First-principles data

- rhombohedral ordered In0.4Al0.6As [R3m, No. 160]: DFT (PBE) electron effective mass m* 0.05 m_0
- HfSnO4 [Cmmm], +2.4% uniaxial strain along [001]: HSE06@PBE calculated bandgap energy 4.1 eV
- monoclinic Al8Te2Se5S [Pm, No. 6], +1.5% [100] uniaxial strain: PBE+D3(BJ) maximum first-shell Se–neighbour separation r_max 2.508 angstrom, mean strain normal to the load axis -0.344 %
- orthorhombic LiScSTe [Pmm2, No. 25], -2% biaxial strain parallel to (001): PET-OMat-S (machine-learned potential) volume 22 Å³ per atom
- tetragonal Ba2TiZrO6 [P4/mmm, No. 123], 12 GPa: DFT (PBE) calculated bandgap energy 2.0 eV; vs experiment: Ba2TiZrO6 (alloy, Pm-3m) at ambient pressure: band gap = 3.3 eV (diffuse reflectance)
- trigonal Pt4NiAl5 [P3m1, No. 156], keeping the Pt4NiSi5 lattice: DFT (PBEsol) density of states N(E) averaged over approximately E_F ± 0.2 eV 0.419 states/eV per atom
- cubic LaLi [Pm-3m, No. 221]: DFT (PBEsol) density of states N(E) averaged over approximately E_F ± 0.2 eV 1.568 states/eV per atom, Fermi-surface average of v_F 3.624 10⁵ m/s, Hill shear modulus 10.51 GPa, Hill-averaged Young's modulus 27.24 GPa, second-order elastic constant C11 25.18 GPa, second-order elastic constant C12 20.81 GPa
- trigonal In2GaAlN4 [P3m1, No. 156], +2.4% [0001] uniaxial strain: DFT (PBE) (remark: doubtful: the gap is so narrow that the bands may be inverted) direction-averaged hole mass m_h (harmonic mean) 0.211 m_0
- GaAlPSb [P3m1]: PET-OMat-S (machine-learned potential) Hill shear modulus 31.42 GPa, Hill-averaged Young's modulus 79.73 GPa, second-order elastic constant C11 98.52 GPa, second-order elastic constant C12 37.82 GPa, second-order elastic constant C13 30.84 GPa, second-order elastic constant C33 122.4 GPa
- orthorhombic KLaTi2O6 [Amm2, No. 38]: DFT-LDA calculated lowest direct bandgap 2.426 eV
- sinoite (disilicon dinitride oxide), -2% [100] uniaxial strain: DFT (PBE) (remark: without LO-TO splitting) highest optical phonon frequency at Γ 1069 1/cm
- In3BP4 [P-43m], at 0.5 GPa: DFT (PBEsol) electron effective mass m* 0.27 m_0
- orthorhombic ordered GeS0.5Se0.5 [Pmn21, No. 31]: DFT-LDA (remark: doubtful: it relaxed to a cell whose proportions differ from the given one's by over 8%) volume 21 Å³ per atom
- ordered AlSe0.5S0.5, nanosheet, under an in-plane biaxial strain of -1%: DFT (PBE) (remark: without LO-TO splitting) highest optical phonon frequency at Γ 471 1/cm
- tetragonal GeSc2Se2Te2 [I-4m2, No. 119], -3.6% biaxial strain parallel to (001): TASK electron effective mass m* 0.44 m_0
- V4Fe2C [Fd-3m]: DFT (PBE) net spin moment 0.0 μB/atom
- orthorhombic ZrSi2O6 [C222, No. 21], +3.6% biaxial strain parallel to (001): r2SCAN meta-GGA maximum first-shell Zr–neighbour separation r_max 1.963 angstrom, strain perpendicular to the (001) plane -4.851 %
- hexagonal NbN (niobium(III) nitride) [P63/mmc, No. 194], keeping the ZrN lattice: MS2 (remark: doubtful) Fermi-surface average of v_F 4.637 10⁵ m/s
- NaBiS2 [R-3m]: PBE+D3(BJ) volume 23 Å³ per atom
- ZrTaC2 [R-3m], +3.6% shear strain between [0001] and [1-100]: DFT (PBE) mean nearest-neighbor separation 2.234 angstrom, minimum distance from Zr to its nearest neighbors 2.288 angstrom, maximum first-shell Zr–neighbour separation r_max 2.352 angstrom
- trigonal GaAl2B3N6 [P3m1, No. 156]: DFT (PBEsol) direction-averaged hole mass m_h (harmonic mean) 0.703 m_0, Hill shear modulus 139.7 GPa, Hill-averaged Young's modulus 353.5 GPa, second-order elastic constant C11 423.5 GPa, second-order elastic constant C12 165.8 GPa
- hexagonal Mn6GaBi [P-6m2, No. 187], -0.8% [0001] uniaxial strain: DFT (PBE) volume 14 Å³ per atom
- CsCl-type AuMg, +3.6% strain along [001], no Poisson relaxation: EAM (force field) energy difference ΔE with respect to the unstrained lattice 6.161 meV atom⁻¹, uniaxial stress (tension positive) 2.762 GPa
- cubic MoCo [Pm-3m, No. 221]: DFT-LDA (remark: doubtful: it includes the strain energy of another functional's geometry) formation enthalpy 0.3 eV/atom
- trigonal CoI2 (cobaltous iodide) [P-3m1, No. 164], 2 GPa: LDA (VWN) density of states N(E) averaged over approximately E_F ± 0.2 eV 0.782 states/eV per atom, Fermi-surface average of v_F 2.731 10⁵ m/s, degree of spin polarisation around E_F 83.98 %, maximum local spin moment 0.863 μB
- Hg2STe [P3m1], +2% uniaxial strain along [0001]: Stillinger-Weber (force field) energy difference ΔE with respect to the unstrained lattice 1.966 meV atom⁻¹, uniaxial stress (tension positive) 1.092 GPa
- orthorhombic Rb2NiTe2 [Immm, No. 71], +2% [010] uniaxial strain: r²SCAN+rVV10 volume 33 Å³ per atom
- monoclinic ScGa2Y3N6 [C2/m, No. 12]: PBE0 calculated bandgap energy 2.7 eV
- cubic CeOSe [F-43m, No. 216]: DFT-LDA (remark: without LO-TO splitting) highest optical phonon frequency at Γ 235 1/cm
- rhombohedral Hf5CN4 [R-3m, No. 166], -1.5% biaxial strain parallel to (0001): DFT-LDA density of states N(E) averaged over approximately E_F ± 0.2 eV 0.271 states/eV per atom, energy difference ΔE with respect to the unstrained lattice 9.052 meV atom⁻¹, average in-plane stress (tensile positive) -8.223 GPa
- monoclinic WHf2SiO8 [Pm, No. 6]: r2SCAN meta-GGA formation enthalpy -3.0 eV/atom
- IrAl3 [R-3m]: PET-OMat-S (machine-learned potential) formation enthalpy -0.4 eV/atom